First-principles data

Formula & Symmetry & Case & Functional & Remark & Result & lab value \\
\hline
rutile germania & - & shear strain of +6.75% between the [001] and [110] directions & AM05 & without LO-TO splitting & maximum zone-center phonon frequency (no LO-TO splitting) 816 cm⁻¹ & unstrained GeO2 (rutile-type, P42/mnm): highest zone-centre phonon 873 cm⁻¹ (300 K, micro-Raman spectroscopy) \\
ordered Si$_{0.5}$Ge$_{0.375}$Sn$_{0.125}$ & #160 & - & r2SCAN+SOC & - & atomic volume 22.7 A^3/atom & - \\
germanium diiodide & #166 & - & DSH & - & calculated energy gap 2.81 eV & GeI2 (P-3m1): band gap 2.59 eV (optical measurement) \\
Ag2 S2 Se2 Si1 Zn1 & #42 & keeping the Ag$_{2}$CdSiS$_{2}$Se$_{2}$ lattice & SCAN & - & calculated energy gap 0.70 eV & - \\
Ag2 Al3 Sr1 & #191 & - & PBEsol & - & E$_{f}$ -0.31 eV/atom & - \\
Ge5Si3C6 & Cm & - & PBEsol & - & compression modulus 156 GPa & - \\
Al2 C4 Mo3 W3 & #156 & - & PBEsol & - & mean density of states in a window of roughly ±0.4 eV centred on E$_{F}$ 0.724 states/eV per atom; G$_{VRH}$ 108.2 GPa; Young's modulus E in the Hill approximation 282.3 GPa; elastic constant C$_{11}$ 367.2 GPa; elastic constant C$_{12}$ 159.7 GPa; elastic constant C$_{13}$ 184.2 GPa & - \\
As3 Ga1 In3 Sb1 & #38 & under biaxial strain of +1.2% in the (100) plane & SevenNet-0 (machine-learned potential) & - & frequency of the lowest Γ-point optical mode (negative values denote imaginary frequencies) 45.97 cm⁻¹ & - \\
S5 Se1 Sn2 V1 & #156 & keeping the ZrSn$_{2}$S$_{5}$Se lattice & rVV10 & - & frequency of the lowest Γ-point optical mode (negative values denote imaginary frequencies) -128.5 cm⁻¹ & - \\
Ti1 W4 & #166 & - & EAM (force field) & - & frequency of the lowest Γ-point optical mode (negative values denote imaginary frequencies) 136.6 cm⁻¹ & - \\
As2 Ga1 In3 Sb2 & #8 & - & PBEsol & - & E$_{f}$ -0.14 eV/atom & - \\
ScTiCu4SiAl & P4/mmm & - & PET-OMAD-S (machine-learned potential) & - & E$_{f}$ -0.35 eV/atom & - \\
HfSeTe & P3m1 & +3% biaxial strain in the (0001) plane, other dimensions held & r2SCAN+D3(BJ) & - & mean NN distance 2.766 Å; shortest center-to-vertex distance in the Hf coordination polyhedron 2.694 Å; d$_{max}$ from Hf to its first coordination shell 2.909 Å & - \\
Al3 Ga2 Ta1 & #115 & - & LDA (VWN) & - & mean density of states in a window of roughly ±0.2 eV centred on E$_{F}$ 0.435 states/eV per atom & - \\
In1 S4 Sb1 & #10 & under uniaxial strain of -1% in the [010] direction & optPBE-vdW & - & atomic volume 24.0 A^3/atom & - \\
Al1 Ga1 Sc1 & #63 & - & r²SCAN & - & mean density of states in a window of roughly ±0.2 eV centred on E$_{F}$ 0.484 states/eV per atom; Drude plasma energy ħω_p averaged over directions 4.309 eV; ρ$_{0λ}$ averaged over transport directions 14.38 10⁻¹⁶ Ω m² & - \\
ordered K$_{2}$S$_{0.5}$Se$_{0.5}$ & #12 & - & rVV10 & - & atomic volume 30.0 A^3/atom & - \\
Li3H3I2ClBr3 & Cm & +1% biaxial strain in the (001) plane & AM05 & - & elastic strain energy 0.338 meV atom⁻¹; average in-plane stress (σ$_{xx}$ + σ$_{yy}$)/2 (tensile > 0) 0.214 GPa & - \\
ordered Mg$_{0.6}$Hg$_{0.4}$O & #166 & - & r²SCAN & - & atomic volume 11.3 A^3/atom & - \\
As1 Se1 Sn1 & #52 & - & PET-OMat-S+D3(BJ) (machine-learned potential) & - & compression modulus 25 GPa & - \\
C15 NbCo2 & Fd-3m & +1% biaxial strain in the (001) plane & BLYP & - & atomic volume 13.4 A^3/atom & unstrained NbCo2 (Fd-3m): volume 12.95 Å³/atom (diffraction) \\
As2 S1 Se2 & #166 & - & rVV10 & - & calculated lowest direct band-gap energy E$_{dir}$ 0.269 eV & - \\
Ga1 O1 P1 S3 & #1 & under uniaxial strain of +2.4% in the [001] direction & PBEsol & - & low-frequency dielectric constant 7.8 & - \\
In2SbTe & P4/mmm & - & LDA & - & frequency of the lowest Γ-point optical mode (negative values denote imaginary frequencies) 28.02 cm⁻¹ & - \\
Ag2 Cs1 K1 O4 & #5 & - & HSE06+BSE & - & exciton binding energy (lowest direct state) 2.100 eV; lowest bright exciton energy 2.301 eV & - \\
ordered Sr$_{0.5}$Ca$_{0.5}$Br & #166 & ε = +3% along [1$\bar{1}$00], all other strain components zero & PET-OMat-S (machine-learned potential) & - & elastic strain energy 2.088 meV atom⁻¹; σ (uniaxial, tension positive) 0.534 GPa & - \\
Li3 P1 Se3 Te1 & #8 & under biaxial strain of -0.75% in the (100) plane & PBEsol & - & frequency of the lowest Γ-point optical mode (negative values denote imaginary frequencies) 36.65 cm⁻¹; mean clamped-ion dielectric constant 6.364; long-wavelength refractive index n$_{∞}$ averaged over polarisation directions 2.523 & - \\
Au1 In1 Zr1 & #216 & - & optB88-vdW & doubtful: it includes the strain energy of another functional's geometry & E$_{f}$ -0.49 eV/atom & - \\
Al1 Au3 & #221 & - & PBEsol & - & frequency of the lowest Γ-point optical mode (negative values denote imaginary frequencies) 47.56 cm⁻¹ & - \\
Hf1 Ru2 Sb2 Zr1 & #115 & - & HSE06 & - & E$_{f}$ -0.71 eV/atom & - \\
Ga1 La4 Mg2 N2 Tl1 & #139 & - & HSE06 & - & atomic volume 23.3 A^3/atom & - \\
Hf2InN & P63/mmc & - & PET-OMat-S (machine-learned potential) & - & frequency of the lowest Γ-point optical mode (negative values denote imaginary frequencies) 48.23 cm⁻¹ & - \\